DFT results

crystal, space group, case, functional, remark, result, lab value
Sn4AlC2Se, "P-6m2, hexagonal", -, HSE06 hybrid DFT, -, theoretical band gap 0.00 eV, -
Cd2Sn2ZnSe5, "R3m, rhombohedral", external pressure of 4.5 GPa, PET-MAD-S 1.6 (machine-learned potential), -, average volume per atom 22.2 A^3/atom, -
In4Ga2AlP7, "R3m, rhombohedral", under uniaxial strain of -0.5% in the [1-100] direction, r2SCAN meta-GGA, -, CBM effective mass 0.13 mₑ, -
NbSnS2Se2, "R3m, rhombohedral", external pressure of 3 GPa, PBEsol+DMFT, -, largest paramagnetic-state d-shell local moment at long times 0.299 Bohr magnetons; max. instantaneous d moment 1.708 Bohr magnetons; effective mass enhancement 1.167, -
IrPtNi2Si5, "Imm2, orthorhombic", -, r2SCAN meta-GGA, -, average volume per atom 14.1 A^3/atom, -
Cd3PCl3, "Pm, monoclinic", -, DFT (PBEsol), -, average volume per atom 30.2 A^3/atom, Cd3PCl3 (P-3m1): volume 25.71 Å³/atom (diffraction)
COTe, "R3m, rhombohedral", external pressure of 1 GPa, HLE17, doubtful, CBM effective mass 1.41 mₑ, -
C10H14FeN4O12, P-1, -, rVV10, -, wavenumber of the lowest-lying optical phonon at the Brillouin zone centre (negative if imaginary) 64.66 cm-1, -
CsCl-type SrTe, Pm-3m, at 2 GPa, TPSS, -, CBM effective mass 0.36 mₑ, -
PdSiSe3, "C2/m, monoclinic", under uniaxial strain of -2% in the [100] direction, r2SCAN+rVV10, -, hole eff. mass (directional harmonic avg.) 0.948 mₑ, -
ordered RaSrSi0.5Ge0.5, "P-4m2, tetragonal", at the lattice parameters of Ba2Sr2SiGe, AK13, -, theoretical band gap 1.44 eV, -
ZrSnPtS6, P3m1, +0.5% biaxial strain in the (0001) plane, r2SCAN+D3(BJ), -, hole eff. mass (directional harmonic avg.) 1.448 mₑ; energy difference ΔE with respect to the unstrained lattice 0.595 meV per atom; average in-plane stress (σxx + σyy)/2 (tensile > 0) 0.932 GPa, -
MoTaS2Se2, "P-6m2, hexagonal", +1.6% (0001) biaxial strain, DFT-LDA, -, N(E) within ~0.2 eV of EF 0.482 states/eV per atom, -
ordered Sc0.625Ga0.375N, "C222, orthorhombic", -, HSE06 hybrid DFT, -, theoretical band gap 2.23 eV, -
BaMgMnO4, "I4mm, tetragonal", -, r2SCAN meta-GGA, doubtful, hole eff. mass (directional harmonic avg.) 1.424 mₑ, -
FeCoNi4, "C2/m, monoclinic", at the lattice parameters of FePdNi4, DFT (PBEsol), -, N(E) within ~0.2 eV of EF 0.991 states/eV per atom; spin polarisation in the vicinity of the Fermi level -65.96 %; maximum site-projected spin moment 2.775 Bohr magnetons, -
Cd3Mg3S2Te4, "P3m1, trigonal", -, DFT (PBEsol), -, average volume per atom 30.2 A^3/atom, -
Ta2MoO8, "Cmm2, orthorhombic", +1.6% (100) biaxial strain, PBE0@PBE, -, theoretical smallest direct gap 3.862 eV, -
ZnGe3C2, "P3m1, trigonal", -, DFT (PBEsol), doubtful, N(E) within ~0.2 eV of EF 0.341 states/eV per atom, -
Hg2Zn2S3Te, R3m, +0.5% biaxial strain in the (11-20) plane, r2SCAN meta-GGA, -, lattice strain perpendicular to the (11-20) planes -0.566 %, -
Cs3NbO8, I-42m, -, DFT (PBEsol), -, K0 30 GPa, -
Ti3Ag3Au, "Cmmm, orthorhombic", -, DFT (PBEsol), -, average volume per atom 16.4 A^3/atom, -
MgCd2HgTe4, P3m1, P3m1 order with 20% unlike pairs, DFT-LDA, -, average volume per atom 33.3 A^3/atom, -
CH7P7O4, Pc, -, r2SCAN+D3(BJ)-ATM, -, average volume per atom 14.5 A^3/atom, -